Sc12Ga2AlZn in Imm2, No. 44; PET-OMAD-S (machine-learned potential); volume: 20.5 Å³/atom
Sr4Ca4Mg3Ag in P1, No. 1; PET-OMat-S (machine-learned potential); volume: 39.5 Å³/atom
Mg2Pt5AsP in P4mm, No. 99; LAK; volume: 16.7 Å³/atom
PtS2 in Pnnm, No. 58; PET-OMat-S (machine-learned potential); volume: 18.2 Å³/atom; vs experimental value: PtS2 (P-3m1): volume = 18.26 Å³/atom (diffraction)